Simulation summary

[DFT (PBEsol)] Ba4Ta2O9 (space group P63/m), -1.2% biaxial strain in the (0001) plane: calculated band gap = 4.15 eV
[hybrid DFT (HSE06)] W2Mo2S5Se3 (space group P3m1): calculated band gap = 0.77 eV
[HSE06@PBE] LaYLu2O6 (space group Pm): calculated band gap = 5.37 eV
[DFT (PBE)] NiPt3GeSi3 (space group Pm), -3.6% biaxial strain in the (010) plane, other dimensions held: calculated band gap = 0.00 eV
[HSE06@PBE] Cd2ZnSe3 (space group I-4m2), +2% biaxial strain in the (001) plane: calculated band gap = 1.50 eV; vs experiment: unstrained Cd2ZnSe3 (alloy, P63mc): band gap 1.99 eV (295 K, photoluminescence)
[PW91] W2SSe3, sheet, +1% in-plane uniaxial strain perpendicular to the shortest lattice vector: calculated band gap = 1.53 eV
[DFT (PBE)] L21 LuCu2In, under an applied pressure of 5 GPa: calculated band gap = 0.00 eV
[HSE06@PBE] LiNbCl6, sheet: calculated band gap = 3.87 eV
[revTPSS] PdP6H12O4 (space group C2/m): calculated band gap = 0.00 eV
[DFT (PBE)] Sr3NbTi2O9 (space group P4/mmm): calculated band gap = 0.00 eV
[DFT (PBE)] AlB2N3 (space group Cm), +1% uniaxial strain parallel to [001]: calculated band gap = 2.82 eV
[PW91] B2 NiMn (space group Pm-3m), same cell size and shape as NiGa: calculated band gap = 0.00 eV; vs experiment: unstrained NiMn (L1_0, P4/mmm): band gap 0 eV (a metal, no gap)
[revPBE] SnSi7 (space group Pm), (100) biaxial strain, ε = +1.5% (remark: doubtful: so small a gap may close between the k-points): calculated band gap = 0.05 eV
[PBE0@PBE] Ga2AlAs3 (space group I-4m2): calculated band gap = 1.94 eV
[hybrid DFT (HSE06)] Cd3Mn2Te5 (space group R-3m), spin-unpolarized: calculated band gap = 0.00 eV
[DFT (PBE)] InGaSbAs (space group P3m1): calculated band gap = 0.00 eV
[HSE06@PBE] Al2S3 (space group Cc), same cell size and shape as Ga2S3: calculated band gap = 3.92 eV; vs experiment: unstrained Al2S3 (P61): band gap 4.1 eV
[optB88-vdW] L12 ScPt3 (space group Pm-3m): calculated band gap = 0.00 eV
[hybrid DFT (HSE06)] Al4PAs2Sb (space group P3m1): calculated band gap = 1.26 eV
[DFT (PBE)] Re2MoO9 (space group P4/mmm), (001) biaxial strain, ε = +2.4%: calculated band gap = 0.00 eV
[DFT (r2SCAN)] LaY5Al2O12 (space group Cm), +3.38% [001]/[010] shear strain: calculated band gap = 5.00 eV
[DFT (PBE)] TaNbS2Se2, sheet, +1% uniaxial strain along a shortest lattice vector: calculated band gap = 0.00 eV
[HSE06@PBE] TaNbO5 (space group Pm), -1% uniaxial strain parallel to [001]: calculated band gap = 3.73 eV
[DFT (PBE)] Na4AuCuP2 (space group C2/m), +3% equibiaxial strain in (100), other strain components zero: calculated band gap = 0.54 eV